Computed values

[MACE-MPA-0 (machine-learned potential)] AlMoTi (F-43m): volume per atom = 19 Å^3/atom
[MEAM (force field)] L10 NiCo, at 15 gigapascals: volume per atom = 10 Å^3/atom
[rigid-ion Morse (force field)] TiNi4SiO8 (F-43m), under uniaxial strain of -0.8% in the [001] direction: volume per atom = 10 Å^3/atom
[r²SCAN] SnNbCa2O6 (I4/m), at 5 gigapascals: volume per atom = 12 Å^3/atom
[MACE-MPA-0 (machine-learned potential)] VCa2N3 (C2/c), at 4 gigapascals: volume per atom = 14 Å^3/atom [experimental value: VCa2N3 (C2/c) at ambient pressure: volume = 14.09 Å³/atom (293 K, diffraction)]
[LDA] GeSiN2O (P21), +1% biaxial strain in the (100) plane: volume per atom = 13 Å^3/atom
[r²SCAN] berthierite (FeSb2S4), under uniaxial strain of -0.8% in the [100] direction (remark: doubtful): volume per atom = 20 Å^3/atom [experimental value: unstrained FeSb2S4 (Pnma): volume = 21.77 Å³/atom (diffraction)]
[GGA-PBE] Zr2GeSiO8 (R3m), at 1.5 GPa: volume per atom = 25 Å^3/atom
[GGA-PBE] silver copper sulfide (Cmcm), -1.2% equibiaxial strain in (010): volume per atom = 19 Å^3/atom [experimental value: unstrained AgCuS (Cmcm): volume = 18.00 Å³/atom (diffraction)]
[PBE+D3] BiCuS2 (Amm2): volume per atom = 20 Å^3/atom [experimental value: BiCuS2 (Pnma): volume = 21.85 Å³/atom (diffraction)]
[WC] 413 MAX phase AlTi4N3, +2% equibiaxial strain in (0001): volume per atom = 11 Å^3/atom [experimental value: unstrained AlTi4N3 (P63/mmc): volume = 11.33 Å³/atom (diffraction)]
[rev-vdW-DF2] alpha-AuO2F6, +1.5% equibiaxial strain in (001): volume per atom = 13 Å^3/atom [experimental value: unstrained AuO2F6 (P-1): volume = 13.06 Å³/atom (diffraction)]
[GGA-PBE] Ba2RuSnO6 (P4/mmm) (remark: not the ground state): volume per atom = 14 Å^3/atom
[r²SCAN] CoPtNiSi6 (P3m1): volume per atom = 14 Å^3/atom
[r²SCAN] YGa3N4 (Cmmm): volume per atom = 11 Å^3/atom
[LDA] ScGe2SbTe5 (P3m1): volume per atom = 28 Å^3/atom